PET-OMat-S (machine-learned potential) gives Ba6MgAg (I4/mmm) a V/N of 51.4 Å^3/atom.
MACE-MPA-0 (machine-learned potential) predicts that V4Mn3 (R-3m) has a V/N of 12.2 Å^3/atom.
HSE06+D3 predicts that C7H7ClN2S (P-1) (at 2 GPa) has a V/N of 10.2 Å^3/atom. In the lab, C7H7ClN2S (P-1) at ambient pressure shows a volume of 11.51 Å³/atom (100 K, diffraction).
r²SCAN predicts that Ag3Cl5 (C2/m) (+1% uniaxial strain along [010]) has a V/N of 24.4 Å^3/atom.
PBEsol gives FeAg3C6N6 (P-31m) a V/N of 17.6 Å^3/atom.
SevenNet-0 (machine-learned potential) gives MnCr2Co5 (Cmmm) a V/N of 10.8 Å^3/atom.
r²SCAN predicts that CsRb3P2Br10 (Pmm2) (at 1 GPa) has a V/N of 34.2 Å^3/atom.
PBEsol predicts that Mg6Ir2Ag (P-3m1) has a V/N of 16.8 Å^3/atom.
r²SCAN+D3(BJ) predicts that C7H5P (Pc) (-0.5% uniaxial strain along [010]) has a V/N of 11.9 Å^3/atom.
PET-OMAD-S+D3(BJ) (machine-learned potential) gives C7H5As (Pc) a V/N of 11.6 Å^3/atom.
rev-vdW-DF2 predicts that cinnabar-type HgO (-0.75% biaxial strain in the (10-10) plane) has a V/N of 16.5 Å^3/atom. Measurements on unstrained HgO (Imm2) find a volume of 16.13 Å³/atom (diffraction).
r²SCAN predicts that KAgBa2Sb2 (P-6m2) has a V/N of 36.2 Å^3/atom.
TPSS gives CrIr3 (Pm-3m) a V/N of 13.7 Å^3/atom.
r²SCAN gives Ir2CoNiAl4 (P4mm) a V/N of 12.6 Å^3/atom.
HSE06+D3(BJ) predicts that GaGeS3 (P-31m) has a V/N of 19.7 Å^3/atom.
LDA predicts that ZnSbAs (P3m1) (-4.5% biaxial strain in the (0001) plane) has a V/N of 19.7 Å^3/atom.